Q: What does SevenNet-l3i5 (machine-learned potential) give for Cu$_3$Sn (Pm$\bar{3}$m, no. 221)?
A: The volume is 14.5 Å³/atom.
Experiment gives Cu3Sn (Cmcm) a volume of 14.29 Å³/atom (293 K, diffraction).

Task: estimate the MACE-MPA-0 (machine-learned potential) result for Rb$_2$PdSe$_2$ (Immm, no. 71).
Answer: volume 30.6 Å³/atom

Task: estimate the DFT (PBEsol) result for V$_9$Mo (C2/m, no. 12).
Answer: volume 13.1 Å³/atom

Task: estimate the DFT-LDA result for TlGeF$_2$Br (P2$_1$/m, no. 11).
Answer: volume 21.6 Å³/atom

Q: What does DFT (PBEsol) give for LiTiPtAl (P4/nmm, no. 129)?
A: The volume is 14.8 Å³/atom.

Task: estimate the DFT (PBEsol) result for HfTiZr$_6$Pd$_4$ (I4mm, no. 107).
Answer: volume 18.9 Å³/atom

Task: estimate the r2SCAN+D3(BJ) result for WSeTe (C2/m).
Answer: volume 23.7 Å³/atom

Q: What does r2SCAN meta-GGA give for InGaTe (P3m1)?
A: The volume is 27.5 Å³/atom.

Task: estimate the rVV10 result for ZrSe2 (R-3m).
Answer: volume 26.8 Å³/atom

Q: What does DFT (PBEsol) give for CoNiCu$_6$ (R3m, no. 160)?
A: The volume is 11.1 Å³/atom.

Q: What does SevenNet-l3i5 (machine-learned potential) give for Cs$_2$HgF$_4$ (I4/mmm, no. 139)?
A: The volume is 23.6 Å³/atom.

Q: What does MS-B86bl give for Ta6RhNi (Pm-3)?
A: The volume is 16.5 Å³/atom.

Task: estimate the r2SCAN meta-GGA result for TiRu$_2$NiSi$_2$ (P4mm, no. 99).
Answer: volume 12.7 Å³/atom

Task: estimate the DFT (PBEsol) result for Hf$_3$Co$_4$Ge$_2$Si$_2$ (Immm, no. 71).
Answer: volume 13.8 Å³/atom

Q: What does r2SCAN meta-GGA give for tetragonal K₂O₄PtRb (No. 119)?
A: The volume is 18.2 Å³/atom.

Q: What does PET-OMat-S (machine-learned potential) give for BaMg2Ag2Ga2 (R-3m)?
A: The volume is 23.8 Å³/atom.

Task: estimate the r2SCAN meta-GGA result for InGa$_5$NP$_4$As (R3, no. 146).
Answer: volume 19.7 Å³/atom

Q: What does DFT (PBEsol) give for Ta$_5$Mo (C2/m, no. 12)?
A: The volume is 17.2 Å³/atom.

Task: estimate the DFT (PBEsol) result for Cs$_2$LiSb (Cmcm, no. 63).
Answer: volume 41.8 Å³/atom

Task: estimate the r2SCAN+rVV10 result for Sc$_4$AgZn (P4/mmm, no. 123).
Answer: volume 21.2 Å³/atom

Q: What does DFT (PBEsol) give for Cs$_2$MgBrCl$_3$ (Immm, no. 71)?
A: The volume is 32.1 Å³/atom.

Task: estimate the r2SCAN meta-GGA result for cubic perovskite SrFeO3 (Pm-3m).
Answer: volume 11.2 Å³/atom

Q: What does DFT (PBEsol) give for Cu$_2$NiGeO$_5$ (C2/m, no. 12) (remark: doubtful)?
A: The volume is 11.6 Å³/atom.

Task: estimate the BLYP+D3(BJ) result for KNaLiLaI6 (R3).
Answer: volume 38.0 Å³/atom

Q: What does PET-OMAD-S (machine-learned potential) give for NbTi2SiC4 (P3m1)?
A: The volume is 12.5 Å³/atom.

Task: estimate the HSE06 hybrid DFT result for ZnAlGaSeTe$_3$ (P1, no. 1).
Answer: volume 29.3 Å³/atom

Task: estimate the DFT (PBEsol) result for Mn$_3$Co$_2$Te$_6$ (R$\bar{3}$, no. 148).
Answer: volume 19.8 Å³/atom

Q: What does DFT (PBEsol) give for Li$_4$Ge$_2$S$_3$O$_3$ (P1, no. 1)?
A: The volume is 14.4 Å³/atom.

Task: estimate the rev-vdW-DF2 result for Cu4MoWSe8 (I-4m2).
Answer: volume 23.8 Å³/atom

Task: estimate the r2SCAN meta-GGA result for ZrV$_4$Ru$_5$ (P4/mmm, no. 123).
Answer: volume 14.2 Å³/atom

Q: What does PET-MAD-S 1.6 (machine-learned potential) give for KAg2 (P63/mmc)?
A: The volume is 24.1 Å³/atom.

Task: estimate the HSE06 hybrid DFT result for Cu$_7$Si (Immm, no. 71).
Answer: volume 11.9 Å³/atom